Simulation summary

NbO₄Ru (space group I4₁md) was studied in r²SCAN, where its largest atomic moment equals 0.59 μB, its magnetisation equals 0.17 T, its size of the spin polarisation at Fermi level equals 100 % and its lead of parallel spins over the best other order equals 4 meV per magnetic atom. Experimentally, NiScSi (Pnma) has a volume of 14.81 Å³/atom (diffraction). Within r²SCAN, NiScSi (space group Pnma) is found to have a volume of 14.7 Å³ per atom. Within r2SCAN+rVV10 with independent particles and HSE06's gap, at 589 nm, Ag₂S₄SiSr (space group I4̄2m) (gap: HSE06, wavelength: 589, thickness: 500) is found to have a refractive index at 589 nm, if that lies below the direct gap of 2.52 and a birefringence at 589 nm, if that lies below the direct gap of 0.216. Li₃O₆SbZn₂ (space group C2/m) was studied in r2SCANh, where its volume equals 9.5 Å³ per atom. SrCaFe2O4 (space group I-42m) (start: r²SCAN) was studied in spin-polarised G0W0 from r2SCAN (with PBE+U's spin-orbit coupling added), where its band gap by G0W0 from r2SCAN with spin-orbit coupling equals 1.48 eV, its splitting of the conduction edge between the spins by G0W0 from r2SCAN with spin-orbit coupling equals 0.00 eV and its margin from the conduction edge up to the lowest empty d level by G0W0 from r2SCAN with spin-orbit coupling equals 1.15 eV. Within r²SCAN, B₂BeO₄ (space group Cc) is found to have a density of 3.15 g/cm³ and a cohesive energy of 6.62 eV/atom. LiO₄SrV (space group I4̄) was studied in r²SCAN, where its volume equals 13.7 Å³ per atom. Within r²SCAN, CaF₇Sb (space group Imma) is found to have a formation energy of -3.05 eV per atom.